Simulation summary

## wurtzite AlN (#186), ε_[11-20] = -0.75%, uniaxial
MEAM (force field) results
volume: 10.4 Å³ per atom
observed: unstrained AlN (P63mc): volume = 10.43 Å³/atom (diffraction)

## cubic BaZrO3 (Pm-3m)
PET-OMat-S (machine-learned potential) results
volume: 15.2 Å³ per atom
observed: volume = 14.73 Å³/atom (diffraction)

## Ba2TiTaO6 (#123), +1% biaxial strain parallel to (001)
PBEsol results
volume: 13.3 Å³ per atom

## B2NP (#164)
PBEsol results
volume: 7.6 Å³ per atom